r2SCAN meta-GGA predicts that Mg2ScGa3O8 [Cm, #8] ((001) in-plane biaxial strain of +1.5%) has a calculated energy band gap of 3.00 eV.
PBE+D3 gives Ga5PSb4 [R3m] a calculated energy band gap of 0.00 eV.
GW (G₀W₀@PBE) gives LiGaS2 (lithium gallium sulfide) [P-3m1, #164] ((0001) in-plane biaxial strain of -1.5%) a calculated energy band gap of 2.37 eV. Measurements on unstrained LiGaS2 (orthorhombic Pna21) find a band gap of 4.15 eV (single crystal, optical absorption).
DFT (PBEsol) predicts that TiO2 [I41/amd] (on the lattice of HfO2) has a calculated energy band gap of 1.85 eV. Experimentally, unstrained TiO2 (phase not stated) has a band gap of 3.2 eV.
HSE06@PBE gives LiPSe2 [C2/m, #12] a calculated energy band gap of 0.36 eV.
HSEsol gives ordered HgS0.5Se0.5 [P3m1, #156] (uniaxial ε_[0001] = +1.5%, ε⊥ = 0) a calculated energy band gap of 0.00 eV.
revPBE predicts that Ta2O5 [Cmmm] (-3.6% biaxial strain in the (001) plane) has a calculated energy band gap of 2.28 eV. In the lab, unstrained Ta2O5 (phase not stated) shows a band gap of 4.2 eV (300 K).
r2SCAN meta-GGA predicts that a free-standing 2D crystal of ordered WSe1.5S0.5 has a calculated energy band gap of 1.70 eV.
HSE06@PBE gives SrAgPO4 [Cmcm, #63] (lattice fixed to that of CaAgPO4) a calculated energy band gap of 3.77 eV.
optB88-vdW gives CoAg [P-6m2, #187] a calculated energy band gap of 0.00 eV.
PBE0@PBE gives ordered Cd0.5Hg0.5WO4 [P2, #3] a calculated energy band gap of 4.69 eV.
optB88-vdW predicts that rhombohedral GeSe [R3m] has a calculated energy band gap of 0.72 eV. As measured, GeSe (Pnma) has a band gap of 1.0 eV (single crystal, optical absorption).
WC gives Tl2Ga2SbBi3 [Pm, #6] ((001) in-plane biaxial strain of -1.2%) a calculated energy band gap of 0.00 eV.
DFT (PBE) gives Ti4Fe2O [C2/m, #12] ((001) in-plane biaxial strain of +0.5%) (remark: doubtful) a calculated energy band gap of 0.00 eV.
HSE06@PBE predicts that BeTeO4 [I-4] has a calculated energy band gap of 4.74 eV.
HSE06@PBE predicts that TlGeI3 [R3m, #160] (ε_[0001] = -0.8%, uniaxial) has a calculated energy band gap of 1.25 eV.
r2SCAN meta-GGA gives LiMn2Te4 [Fd-3m, #227] (non-spin-polarized) a calculated energy band gap of 0.00 eV.
HSE06 hybrid DFT predicts that C (carbon) [R-3m, #166] (ε_[1-100] = +1%, uniaxial) has a calculated energy band gap of 0.00 eV. Experimentally, unstrained C (phase not stated) has a band gap of 5.2 eV.
HSE03 gives ordered InSe0.125S0.125Te0.75 [Cmm2, #35] (external pressure of 3 GPa) (remark: doubtful: the step to a band edge, which was taken from another method's bands, may not hold here) a calculated energy band gap of 0.00 eV.
LAK predicts that InTe (indium(II) telluride) [I4/mcm, #140] has a calculated energy band gap of 0.73 eV. As measured, it has a band gap of 0.4 eV (tetragonal TlSe-type, 77 K, scanning tunnelling spectroscopy).
HSE06@PBE gives HgZn3Te4 [P3m1] a calculated energy band gap of 1.00 eV.
DFT (PBE) predicts that ZnMgFeH6 [F-43m, #216] has a calculated energy band gap of 2.01 eV.
HSE06@PBE predicts that K2HgO2 [I4/mmm] (-3% biaxial strain in the (110) plane, other dimensions held) has a calculated energy band gap of 3.46 eV.
rev-vdW-DF2 predicts that PbSi2S [Cm] (at 4.5 GPa) has a calculated energy band gap of 0.00 eV.